Computed values

At the r2SCAN+U level, Mn4NiO5 (I4/m, no. 87) shows a volume of 10.6 Å³ per atom. According to DFT-r2SCAN, AlAu (P213, no. 198) has a volume of 16.5 Å³ per atom. According to r2SCAN+rVV10, Bi6SrNa (Fm-3m, no. 225) has a volume of 30.6 Å³ per atom. At the r2SCAN+rVV10 level, CaBaO2 (Pnma, no. 62) shows a volume of 17.4 Å³ per atom. According to DFT-r2SCAN, Sc7Ga(AsO4)8 (C2/m) has a volume of 12.5 Å³ per atom. At the r2SCAN+rVV10 level, WIn2O4 (C2, no. 5) shows a volume of 18.6 Å³ per atom. At the DFT-HSE06 level, Cu2PbGeS4 (P3121, no. 152) shows a volume of 21.1 Å³ per atom. According to r2SCANh, SnGa6ZnCu16B8S32 (P-4, no. 81) has a volume of 16.4 Å³ per atom. According to DFT-r2SCAN, HgCs2 (P42/mnm, no. 136) has a volume of 77.3 Å³ per atom. At the r2SCAN+rVV10 level, Fe2ZnRb2Te4 (Ibam, no. 72) shows a volume of 30.8 Å³ per atom. At the DFT-r2SCAN level, HgCuW4Ta4 (C2/m, no. 12) shows a volume of 16.9 Å³ per atom. According to r2SCAN+rVV10, YHoLi2Te4 (P-3m1, no. 164) has a volume of 28.1 Å³ per atom. According to B3LYP, ZnCdCu15B15S32 (P1, no. 1) has a volume of 15.3 Å³ per atom. According to DFT-r2SCAN, AgLu7Ge4O20 (P1, no. 1) has a volume of 13.3 Å³ per atom. According to DFT-r2SCAN, PbK2OTe (P-1, no. 2) has a volume of 34.7 Å³ per atom. According to DFT-r2SCAN, Ti5N6 (Cmme) has a volume of 10.1 Å³ per atom. According to optB86b-vdW, CuTe (P-3m1) (no spin) has a volume of 24.5 Å³ per atom. When CuTe (Pmmn) is measured, the volume is 22.45 Å³/atom (diffraction). At the r2SCAN+rVV10 level, PtSr4BO3N (Imm2, no. 44) shows a volume of 18.7 Å³ per atom. According to HSEsol, RbAs3O6 (P-1, no. 2) has a volume of 17.4 Å³ per atom. According to DFT-r2SCAN, Ni3Sb (Pm-3m, no. 221) has a volume of 12.6 Å³ per atom. In experiments on Ni3Sb (Pmmn), the volume is 13.02 Å³/atom (diffraction). At the HSE06+D3 level, RbGeBr3 (R3c, no. 161) shows a volume of 32.8 Å³ per atom. In experiments on RbGeBr3 (Pna21), the volume is 34.80 Å³/atom (diffraction). According to r2SCAN+rVV10, Bi2PbS4 (R-3m, no. 166) has a volume of 26.2 Å³ per atom. Experiment gives Bi2PbS4 (Pnma) a volume of 25.03 Å³/atom (diffraction). According to PBE0, Ca16BiSi7O31F (Cm) has a volume of 14.0 Å³ per atom. According to DFT-PBEsol, BaSi2-type BaGe2 has a volume of 28.9 Å³ per atom. Experiment gives BaGe2 (I41/amd) a volume of 27.76 Å³/atom (diffraction).